Calculated properties

- Ba2TiNbO6 (P4/mmm), -2% biaxial strain in the (001) plane: PBE (remark: doubtful) shortest Nb–neighbor distance in the first coordination shell 1.997 angstrom, maximum first-shell bond length around niobium 2.060 angstrom
- Bi2Te2Se, isolated sheet, +0.8% biaxial strain in its plane: PBEsol ionisation energy 5.5 eV
- Hf2SrBaO6 (P4/mmm): r2SCAN theoretical direct band gap 4.526 eV
- GaSbI (P-3m1): PBE+D3(BJ) cell volume per atom 29 Å³/atom
- Ti2PbBaO6 (R3m): PBE E_form -2.7 eV per atom
- Fe4Co (R-3m), -3.6% biaxial strain in the (0001) plane: rSCAN (remark: doubtful) DOS within ~0.2 eV of E_F 1.470 states/eV per atom
- AlIn3Sc3N7 (Cm): mBJ theoretical direct band gap 2.214 eV
- MoW2O9 (Cmmm): LDA (remark: doubtful: the gap is so narrow that the bands may be crossed or inverted) theoretical energy gap 0.0 eV
- AlSb: r2SCAN+D4 cell volume per atom 29 Å³/atom [experiment: volume 28.86 Å³/atom (diffraction)]
- Ti2SrBaO6 (Fm-3m): WC E_form -3.4 eV per atom
- YSc2N3 (C2/m), +1.5% uniaxial strain along [010]: LDA unit-cell parameter a 16.74 angstrom, cell parameter along the b axis 3.281 angstrom, lattice constant c 5.584 angstrom, density ρ 5.072 g/cm^3, mean distance to the closest neighbouring atom 2.251 angstrom, shortest Sc–neighbor distance in the first coordination shell 2.223 angstrom
- W2MoSi6 (C222), +2.4% uniaxial strain along [100]: PBE strain energy E_s 8.416 meV atom⁻¹, applied uniaxial stress (σ > 0 for tension) 8.112 GPa
- GeSi2O6 (C2), +1% biaxial strain in the (001) plane: CHGNet 0.3.0+D3(BJ) (machine-learned potential) cell volume per atom 13 Å³/atom
- AlTiBi2O6 (I4/m), at 3 GPa: PBEsol (remark: doubtful) DOS within ~0.2 eV of E_F 0.327 states/eV per atom
- Li4Cr3NiO8 (R-3m): PET-OMat-S (machine-learned potential) (remark: not the ground state; without LO-TO splitting) highest-frequency Γ mode without LO–TO splitting 563 1/cm
- PdPbO2 (Imma): PET-OMat-S (machine-learned potential) cell volume per atom 16 Å³/atom [experiment: volume 15.05 Å³/atom (diffraction)]